First-principles data

low quartz (silica); PBE (remark: doubtful: it includes the strain energy of another functional's geometry); ΔE$_{f}$ -2.68 eV per atom; vs lab value: formation enthalpy -911.5 kJ/mol (low-temperature quartz, 298 K)
(110) tetragonal chromium monoboride surface, slab thickness = 6.1 Å; PBEsol; work function 5.11 eV; vs lab value: CrB (Cmcm): work function 3 eV (thermionic emission)
La4Se3O4 (space group Amm2), neutral La vacancy (site 2 of 3), 33-atom cell, from the pure elements; PBEsol (remark: doubtful); E$_{f}$ 9.85 eV
vacancy-ordered double perovskite cesium hexabromoplatinate, In substituting for Pt, site fraction 1/4; PBEsol; theoretical largest eigenvalue gap in the neighborhood of the Fermi level 1.182 eV; theoretical highest occupied to lowest unoccupied eigenvalue gap 0.000 eV; vs lab value: undoped Cs2PtBr6 (Fm-3m): optical gap 1.88 eV (powder)
Mg$_{4}$Zn$_{2}$CdO$_{7}$ (space group #12); SevenNet-l3i5 (machine-learned potential); ΔE$_{f}$ -2.02 eV per atom
(010) In$_{4}$P$_{2}$AsSb surface (space group #8), slab thickness = 6.4 Å; PBE; VBM depth below vacuum 4.85 eV
InGaSe$_{2}$ (space group #187), neutral In antisite on the Ga site, 32-atom simulation cell, with respect to the elemental phases; PET-OMat-S+D3(BJ) (machine-learned potential); E$_{f}$ 0.13 eV
(11-20) InGaP$_{2}$ surface (space group #156), slab thickness = 4.0 Å; PBEsol; VBM depth below vacuum 5.61 eV
(101) cadmium indium selenide surface (space group #121), slab thickness = 10.6 Å; PBEsol; VBM depth below vacuum 5.79 eV
ScGeBiTe$_{4}$ (space group #160), two-dimensional (2D) nanosheet, layer count 1; r2SCAN+rVV10 (remark: doubtful); EA 4.97 eV
(010) VTaNbC$_{3}$ surface (space group #44), slab thickness = 4.4 Å; PBEsol; mean nearest-neighbour (NN) spacing 2.086 Å; slab thickness between the outermost nuclei 2.370 Å; shortest interatomic contact 2.045 Å
rutile-type ZrO2 (space group P42/mnm), (100) surface, 7.4 Å film; PBE; mean nearest-neighbour (NN) spacing 2.027 Å; slab thickness between the outermost nuclei 6.885 Å; shortest interatomic contact 2.001 Å
α-Zr (space group P63/mmc), (10-10) surface, 16.5 Å film; PBEsol; density of states N(E) averaged over approximately E$_{F}$ ± 0.2 eV 1.204 states/eV per atom
Ir2P (space group Fm-3m), (111) surface, 19.4 Å film; PBE; surface formation energy 1.83 J m⁻²
Zn$_{2}$Al$_{3}$CrS$_{8}$ (space group #166); PET-OMat-S (machine-learned potential); ΔE$_{f}$ -0.96 eV per atom
Co$_{3}$NiSi$_{8}$ (space group #139); AM05; density of states N(E) averaged over approximately E$_{F}$ ± 0.4 eV 0.269 states/eV per atom
L12 AlFe3 (space group Pm-3m), (111) surface, 6.2 Å film; PBEsol (remark: doubtful); degree of spin polarisation around E$_{F}$ -25.64 %
fluorite-type Al2Cu (space group Fm-3m), (111) surface, 6.6 Å film; LDA; work function 4.46 eV
(110) iron monoaluminide surface (space group #221), slab thickness = 6.1 Å; PBE; surface formation energy 2.01 J m⁻²
CuO (space group P42/mmc), (101) surface, 7.7 Å film; PBE+D3(BJ); work function 5.38 eV; vs lab value: CuO (tenorite, C2/c): work function 5.3 eV
GeSiCSn (space group #156); rev-vdW-DF2 (remark: doubtful: it includes the strain energy of another functional's geometry); ΔE$_{f}$ 0.46 eV per atom
PdPt$_{5}$ZnAl (space group #24); PET-OMat-S (machine-learned potential); G$_{VRH}$ 60.71 GPa; aggregate Young's modulus Y (VRH) 164.9 GPa; maximum zone-centre vibrational frequency of the computational cell 231.2 cm^-1; energy of mixing ΔE$_{mix}$ (reference states: Pt$_{6}$ZnAl and Pd$_{6}$ZnAl, both in space group P4/mmm) -5.547 meV/atom; Poisson's ratio ν$_{H}$ in the Hill approximation 0.358; polycrystalline longitudinal elastic wave velocity v$_{l}$ 4.115 km s⁻¹
CsBiO$_{3}$ (space group #221); MACE-MPA-0 (machine-learned potential); average volume per atom 17.7 Å³ per atom
Sn$_{3}$ZnO$_{4}$ (space group #25), two-dimensional (2D) nanosheet, layer count 2; r2SCAN+D3(BJ) (remark: doubtful); VBM depth below vacuum 4.96 eV
(100) Ba$_{2}$CdAs$_{2}$ surface (space group #36), slab thickness = 6.8 Å; HSE06@PBE; EA 2.56 eV
InGaS2 (space group P-3m1), neutral In interstitial, under +0.75% of biaxial strain in the (0001) plane, 32-atom cell; LDA; theoretical largest eigenvalue gap in the neighborhood of the Fermi level 0.631 eV; theoretical highest occupied to lowest unoccupied eigenvalue gap 0.000 eV
(11-20) Ag$_{2}$Cu$_{2}$Al surface (space group #160), slab thickness = 4.2 Å; r²SCAN; work function 4.49 eV
MgSnAs2 (space group R3m); r²SCAN (remark: doubtful); density of states N(E) averaged over approximately E$_{F}$ ± 0.2 eV 0.031 states/eV per atom
(100) epsilon-Au$_{3}$In surface, slab thickness = 4.7 Å; r²SCAN (remark: doubtful: it includes the strain energy of another functional's geometry); surface formation energy 0.63 J m⁻²
Ni2Si (space group Fm-3m); r²SCAN; density of states N(E) averaged over approximately E$_{F}$ ± 0.2 eV 0.685 states/eV per atom; average v$_{F}$ 4.355 10⁵ m/s
m-gallium telluride; LDA (remark: doubtful: it includes the strain energy of another functional's geometry); ΔE$_{f}$ -0.34 eV per atom; vs lab value: formation enthalpy -78 kJ/mol, or -0.40421 eV/atom (298 K, calorimetry)
Cd$_{4}$S$_{2}$TeSe (space group #6); r²SCAN; Θ$_{D}$ (elastic) 190.9 K